DFT results

Ba₃MgGe₂ (No. 72) by HSE06 => mean atomic volume 35.5 A^3/atom
CaIrRu (No. 74) by PET-OMat-S (machine-learned potential) => mean atomic volume 18.0 A^3/atom
In₃GaSe₃S (No. 6) by r2SCAN+D3(BJ) => mean atomic volume 27.5 A^3/atom
TaMn₅Al₄ (No. 123) by MACE-MPA-0 (machine-learned potential) => mean atomic volume 13.4 A^3/atom
InAl₃P₂Sb₂ (No. 160) by PET-MAD-S 1.6 (machine-learned potential) => mean atomic volume 26.1 A^3/atom
PdSi₃P₂ (No. 1) by GGA-PBEsol => mean atomic volume 16.9 A^3/atom
HfVMnSi₂ (No. 12) by GGA-PBEsol => mean atomic volume 14.1 A^3/atom
Ga₄N₃P (No. 6) by r²SCAN => mean atomic volume 13.4 A^3/atom
Zn₃Cd₅S₈ (No. 6) by Stillinger-Weber (force field) => mean atomic volume 22.8 A^3/atom
Hf₂Ti₂Te₅SSe₂ (No. 1) by r2SCAN+D3(BJ) => mean atomic volume 27.1 A^3/atom
Y2Pt2Bi (P4/mbm) by PET-OMAD-S (machine-learned potential) => mean atomic volume 22.0 A^3/atom
Re₂STe₃ (No. 2) by r2SCAN+D3(BJ)-ATM => mean atomic volume 24.1 A^3/atom
thallium arsenic selenide (No. 160) by GGA-PBEsol => mean atomic volume 27.8 A^3/atom; vs expt.: volume = 28.50 Å³/atom (diffraction)
W₅Ir₄Ni (No. 123) by r2SCAN+rVV10 => mean atomic volume 14.4 A^3/atom
PbBrI (Pnma) by r²SCAN => mean atomic volume 36.0 A^3/atom
α-gallium oxide by GGA-PBEsol => mean atomic volume 9.7 A^3/atom; vs expt.: Ga2O3 (C2/m): volume = 10.44 Å³/atom (273 K, diffraction)